| formula | space group | system | theory | remark | result | experimental value |
|---|---|---|---|---|---|---|
| N2Ti2VZr | Amm2 | - | r2SCAN | - | density of states N(E) averaged over approximately EF ± 0.2 eV 0.521 states/eV per atom; free-carrier plasma energy averaged over all directions 3.358 eV; direction-averaged ρλ 15.41 10⁻¹⁶ Ω m² | - |
| IrO2 | P42/mnm | - | r2SCAN | - | density of states N(E) averaged over approximately EF ± 0.2 eV 0.472 states/eV per atom | - |
| C4MoRuW2 | Pmm2 | - | r2SCAN | - | density of states N(E) averaged over approximately EF ± 0.2 eV 0.365 states/eV per atom; GH 248.7 GPa; Hill Young's modulus EH 612.5 GPa; Poisson's ratio from the Hill-averaged bulk and shear moduli 0.232; speed of sound (longitudinal, polycrystalline) 7.562 km/s; transverse acoustic velocity vT in polycrystalline form 4.470 km/s | - |
| CSi3 | P3m1 | - | r2SCAN | - | density of states N(E) averaged over approximately EF ± 0.2 eV 0.169 states/eV per atom; ⟨vF⟩ 4.904 10⁵ m/s | - |
| α-Zr | P63/mmc | +2% biaxial strain in the (0001) plane | PBEsol | - | density of states N(E) averaged over approximately EF ± 0.2 eV 0.990 states/eV per atom; ⟨vF⟩ 2.885 10⁵ m/s; free-carrier plasma energy averaged over all directions 4.093 eV; free-carrier plasma energy in the ab plane 4.025 eV; Drude plasma frequency for light polarized along c 4.227 eV; direction-averaged ρλ 13.47 10⁻¹⁶ Ω m² | - |
| HfRh3 | Pm-3m | under biaxial strain of -1.2% in the (001) plane | r2SCAN | - | density of states N(E) averaged over approximately EF ± 0.2 eV 0.789 states/eV per atom; ⟨vF⟩ 4.702 10⁵ m/s; free-carrier plasma energy averaged over all directions 6.167 eV; free-carrier plasma energy in the ab plane 6.233 eV; Drude plasma frequency for light polarized along c 6.031 eV; direction-averaged ρλ 7.343 10⁻¹⁶ Ω m² | - |
| purple gold (Al2Au) | - | - | WC | - | density of states N(E) averaged over approximately EF ± 0.2 eV 0.303 states/eV per atom; ⟨vF⟩ 10.94 10⁵ m/s | - |
| B2 LiMg | Pm-3m | - | PBE+D3(BJ) | - | density of states N(E) averaged over approximately EF ± 0.2 eV 0.402 states/eV per atom; free-carrier plasma energy averaged over all directions 7.176 eV; direction-averaged ρλ 9.417 10⁻¹⁶ Ω m² | - |
| Al2AsGaN4 | I-42m | - | r2SCAN | - | density of states N(E) averaged over approximately EF ± 0.2 eV 0.072 states/eV per atom | - |
| fluorite-type LaH2 | Fm-3m | -1.5% biaxial strain in the (001) plane, other dimensions held | PBE | - | density of states N(E) averaged over approximately EF ± 0.2 eV 0.315 states/eV per atom; ⟨vF⟩ 5.119 10⁵ m/s; energy relative to the unstrained structure 3.004 meV atom⁻¹; half-trace of the in-plane stress tensor (compression negative) -2.187 GPa | - |
| N4NbTaZr2 | P-6m2 | - | PBE | - | density of states N(E) averaged over approximately EF ± 0.2 eV 0.387 states/eV per atom | - |
| fcc Cu | - | at a pressure of 1.5 GPa | PBEsol | - | density of states N(E) averaged over approximately EF ± 0.2 eV 0.298 states/eV per atom; ⟨vF⟩ 10.88 10⁵ m/s; free-carrier plasma energy averaged over all directions 9.104 eV; direction-averaged ρλ 6.488 10⁻¹⁶ Ω m² | Cu (Fm-3m) at ambient pressure: plasma energy = 8.4 eV (300 K, infrared Drude fit) |
| CN2Ti2V | I4mm | - | PBE | - | density of states N(E) averaged over approximately EF ± 0.2 eV 0.445 states/eV per atom | - |
| LiPt | P-6m2 | - | PBE | doubtful | density of states N(E) averaged over approximately EF ± 0.2 eV 0.298 states/eV per atom | - |
| S3Te | R-3c | - | PBEsol | - | density of states N(E) averaged over approximately EF ± 0.2 eV 0.489 states/eV per atom | - |
| A7 Sb | - | at a pressure of 2 GPa | WC | doubtful | density of states N(E) averaged over approximately EF ± 0.2 eV 0.117 states/eV per atom | - |
| V | Im-3m | +1% biaxial strain in the (001) plane | PBEsol | - | density of states N(E) averaged over approximately EF ± 0.2 eV 1.728 states/eV per atom; ⟨vF⟩ 4.037 10⁵ m/s; free-carrier plasma energy averaged over all directions 8.338 eV; free-carrier plasma energy in the ab plane 8.280 eV; Drude plasma frequency for light polarized along c 8.454 eV; direction-averaged ρλ 3.400 10⁻¹⁶ Ω m² | unstrained V (Im-3m): plasma energy = 4.9 eV (295 K, Drude fit), plasma energy = 5.29 eV (from infrared Drude fit, optical), plasma energy = 4.92 eV (from infrared Drude fit, optical) |
| rock-salt ScSe | Fm-3m | - | PBEsol | - | density of states N(E) averaged over approximately EF ± 0.2 eV 0.594 states/eV per atom; ⟨vF⟩ 6.672 10⁵ m/s; GH 43.59 GPa; Hill Young's modulus EH 112.8 GPa; elastic modulus C11 224.2 GPa; elastic modulus C12 25.11 GPa | - |
| Ta | Im-3m | -1.5% biaxial strain in the (001) plane | r2SCAN | - | density of states N(E) averaged over approximately EF ± 0.2 eV 1.245 states/eV per atom; ⟨vF⟩ 6.230 10⁵ m/s; free-carrier plasma energy averaged over all directions 8.942 eV; free-carrier plasma energy in the ab plane 9.052 eV; Drude plasma frequency for light polarized along c 8.719 eV; direction-averaged ρλ 4.305 10⁻¹⁶ Ω m² | unstrained Ta (Im-3m): plasma energy = 7.2 eV (295 K, Drude fit), plasma energy = 6.2 eV |
| Rb | Im-3m | - | r2SCAN | - | density of states N(E) averaged over approximately EF ± 0.2 eV 0.819 states/eV per atom; ⟨vF⟩ 8.249 10⁵ m/s; free-carrier plasma energy averaged over all directions 3.814 eV; direction-averaged ρλ 26.56 10⁻¹⁶ Ω m² | plasma energy = 3.65 eV (from optical plasma edge, core polarisation neglected) |
| In2LiRh | Fm-3m | - | rSCAN | - | density of states N(E) averaged over approximately EF ± 0.2 eV 0.350 states/eV per atom; ⟨vF⟩ 9.538 10⁵ m/s | - |
| CdGeSc | P63mc | - | LDA | - | density of states N(E) averaged over approximately EF ± 0.2 eV 0.474 states/eV per atom | - |
| hcp Ag | - | hcp (A3) input geometry | r2SCAN | - | density of states N(E) averaged over approximately EF ± 0.2 eV 0.265 states/eV per atom; ⟨vF⟩ 14.27 10⁵ m/s; free-carrier plasma energy averaged over all directions 9.276 eV; free-carrier plasma energy in the ab plane 9.301 eV; Drude plasma frequency for light polarized along c 9.225 eV; direction-averaged ρλ 8.453 10⁻¹⁶ Ω m² | Ag (Fm-3m): plasma energy = 9.17 eV (Drude fit to measured dielectric function), plasma energy = 9.2 eV (optical constants), plasma energy = 9 eV |
| AuCu2In | P3m1 | - | PW91 | - | density of states N(E) averaged over approximately EF ± 0.2 eV 0.265 states/eV per atom | - |
| IrNb3 | Pm-3n | - | r2SCAN | - | density of states N(E) averaged over approximately EF ± 0.2 eV 0.574 states/eV per atom | - |
| CNb2P MAX phase | - | - | r2SCAN | - | density of states N(E) averaged over approximately EF ± 0.2 eV 0.313 states/eV per atom | - |
| TaGa3 | I4/mmm | -1.2% biaxial strain in the (001) plane | PBEsol | - | density of states N(E) averaged over approximately EF ± 0.2 eV 0.188 states/eV per atom; ⟨vF⟩ 3.943 10⁵ m/s; free-carrier plasma energy in the ab plane 2.730 eV; Drude plasma frequency for light polarized along c 2.875 eV; in-plane ρλ product 39.61 10⁻¹⁶ Ω m²; energy relative to the unstrained structure 4.867 meV atom⁻¹ | - |
| TiNbMo2 | P2/m | - | PBE | - | density of states N(E) averaged over approximately EF ± 0.2 eV 1.191 states/eV per atom; ⟨vF⟩ 3.756 10⁵ m/s | - |
| Ag2AuSb | P-3m1 | - | PBE | - | density of states N(E) averaged over approximately EF ± 0.2 eV 0.320 states/eV per atom; ⟨vF⟩ 10.13 10⁵ m/s; free-carrier plasma energy averaged over all directions 7.824 eV; free-carrier plasma energy in the ab plane 8.315 eV; Drude plasma frequency for light polarized along c 6.734 eV; direction-averaged ρλ 10.31 10⁻¹⁶ Ω m² | - |
| HfPd2Si2 | I4/mmm | - | PBEsol | - | density of states N(E) averaged over approximately EF ± 0.2 eV 0.491 states/eV per atom | - |
| L12 NbZn3 | Pm-3m | - | r2SCAN | - | density of states N(E) averaged over approximately EF ± 0.2 eV 0.331 states/eV per atom; ⟨vF⟩ 5.684 10⁵ m/s | - |
| Al2CaGe2 | P-3m1 | - | optB88-vdW | - | density of states N(E) averaged over approximately EF ± 0.2 eV 0.096 states/eV per atom | - |